Ba6SbB3S12 (P21/c): theory against experiment

Volume. Calculations give 26.04 Å³/atom with r²SCAN, 26.81 Å³/atom with BEEF-vdW, 25.21 Å³/atom with rev-vdW-DF2, 24.75 Å³/atom with revPBE+D3, 26.09 Å³/atom with HSE, 26.38 Å³/atom with GGA-PBE, 26.03 Å³/atom with PBE0, 24.59 Å³/atom with GGA-PBEsol, 24.98 Å³/atom with vdW-DF3-opt2, 25.23 Å³/atom with AM05, 25.58 Å³/atom with optB88-vdW, 24.87 Å³/atom with HSEsol, 25.79 Å³/atom with r2SCAN-L and 23.7 Å³/atom with DFT-LDA. Experiment gives 25.59 Å³/atom (293 K, diffraction).